Simulation summary

formula	space group	system	functional	remark	result	experiment
ScMo₅ (010) surface	Cmmm, #65	9.6 Å thick layer	PBEsol	-	specific surface energy 4.2 J/m^2	-
Ni₂AgSn₄ (10-11) surface	R-3m, #166	10.9 Å thick layer	HSE12s	doubtful: it includes the strain energy of another functional's geometry	specific surface energy 0.8 J/m^2	-
Sn2Si4CGe5	R3	-	MACE-MPA-0 (machine-learned potential)	-	bulk modulus B 54 GPa	-
Nb₃Au₂	I4/mmm, #139	substitutional Ga impurity at the Au site, substituted fraction x = 1/10	r2SCAN	-	substitutional energy 0.0 eV	-
Pd4AuIn	C2/m	(100) surface, 16.8 Å film	MGGAC	doubtful	near-Fermi-level density of states (DOS, window half-width ≈ 0.2 eV) 0.425 states/eV per atom	-
calcium iodide (CaI₂)	R-3m, #166	substitutional S impurity at the I site, substituted fraction x = 1/24	HSE06+D3	doubtful: differences from other cells or methods may come from unequal k-meshes, smearings or other settings	largest atomic spin magnetic moment 0.493 μ_B	-
MgPd₃P	-	film with its surfaces parallel to the (010) planes, about 8 Å thick, orientation given in the ordered crystal's axes, with lithium in place of the outermost magnesium	r2SCAN	-	near-Fermi-level density of states (DOS, window half-width ≈ 0.2 eV) 0.541 states/eV per atom	-
rock-salt lanthanum nitride	-	-	MACE-MPA-0 (machine-learned potential)	-	bulk modulus B 124 GPa	bulk modulus 135 GPa (rocksalt (B1), powder, 300 K, high-pressure XRD)
Pt2NiZn	I4/mmm	-	LDA	doubtful: it includes the strain energy of another functional's geometry	formation energy per atom -0.3 eV per atom	-
alpha-zinc phosphide	P4₂/nmc, #137	substitutional vanadium impurity at the Zn site (site 3 of 3), substituted fraction x = 1/24	r2SCAN	-	substitutional energy 0.3 eV	-
Co4Pd	R-3m	(11-20) surface, 7.6 Å film	PBEsol	-	calculated VBM–CBM gap 0.0 eV	-
TiCu₆Al₆	C2/m, #12	neutral Ti-on-Cu antisite defect (site 2 of 2), 26 atoms/cell	HSE06	-	near-Fermi-level density of states (DOS, window half-width ≈ 0.4 eV) 0.286 states/eV per atom	-
YMnGe	P4/nmm, #129	-	MACE-MPA-0 (machine-learned potential)	-	bulk modulus B 70 GPa	-
W2SSeTe2	P3m1	neutral W vacancy (next to 3 S and 3 Se), 24-atom cell	LDA	-	total spin magnetic moment of the cell 0.000 μ_B; largest atomic spin magnetic moment 0.000 μ_B	-
ordered K₁.₅Na₀.₅ZnSn	Pm, #6	-	PBEsol+D3(BJ)	-	calculated highest occupied to lowest unoccupied eigenvalue gap 0.143 eV	-
Sc₄TiAs₅	-	film with its surfaces parallel to the (100) planes, thickness ≈ 8 Å, indexed as {310} in the underlying cubic cell	HSE12s	-	near-Fermi-level density of states (DOS, window half-width ≈ 0.2 eV) 0.327 states/eV per atom	-